First-principles data

Compound & Symmetry & Case & Functional & Remark & Result & lab value \\
\hline
PdCu4Sn & F-43m & - & TPSS & - & DOS near EF (about ±0.2 eV) 0.485 states/eV per atom & - \\
Y₂La₄O₉ & P3m1, no. 156 & - & GGA-PBEsol & - & G_VRH 40.09 GPa; aggregate Young's modulus Y (VRH) 109.1 GPa; elastic stiffness c11 218.4 GPa; elastic stiffness c12 141.2 GPa; elastic stiffness c13 89.69 GPa & - \\
polar orthorhombic HfO₂ & Pca2₁, no. 29 & -3% biaxial strain in (001), no Poisson relaxation & r2SCAN0 & - & computed minimum direct energy gap 7.347 eV & unstrained HfO2 (monoclinic, P21/c): smallest direct gap = 5.61 eV (powder, 300 K, diffuse reflectance) \\
SnZrS₂Te₂ & P3m1, no. 156 & +1.5% strain along the [112̄0] axis, no transverse cell relaxation & HSE06+D3(BJ) & - & computed E_gap 0.00 eV & - \\
InLaSi₂ & P3̄m1, no. 164 & -4.5% biaxial strain in (112̄0), no Poisson relaxation & GGA-PBEsol & - & DOS near EF (about ±0.2 eV) 0.290 states/eV per atom; strain energy 54.27 meV atom⁻¹; avg. in-plane stress (+ = tension) -9.378 GPa & - \\
Al₅P₄Sb & I4̄m2, no. 119 & - & GFN1-xTB (tight binding) & without LO-TO splitting & highest optical phonon frequency at Γ 426 1/cm & - \\
SnSi₇ & Cm, no. 8 & - & PET-OMat-S (machine-learned potential) & - & atomic volume 22.0 Å³/atom & - \\
Ca₃Al₃Si₂NbO₁₄ & P321, no. 150 & - & GGA-PBEsol & doubtful & average electron effective mass 2.53 m0 & - \\
In₂Pt & Fm3̄m, no. 225 & +2.4% biaxial strain in (111), no Poisson relaxation & HSE06 & - & DOS near EF (about ±0.2 eV) 0.346 states/eV per atom; average electron speed at the Fermi level 12.69 10⁵ m/s; strain energy 17.65 meV atom⁻¹; avg. in-plane stress (+ = tension) 5.123 GPa & - \\
Sc₂Se₃ & P2₁/m, no. 11 & - & r2SCAN+D3(BJ)-ATM & - & hole effective mass (harmonic mean over directions) 0.498 m0 & - \\
GeSe2O6 & P21/c & -0.5% biaxial strain in the (100) plane & r²SCAN & - & static εr 7.4 & - \\
MgCu2Ga & P4/mmm & - & GGA-PBEsol & - & min. optical phonon freq. at Γ (imag. as negative) 87.99 1/cm & - \\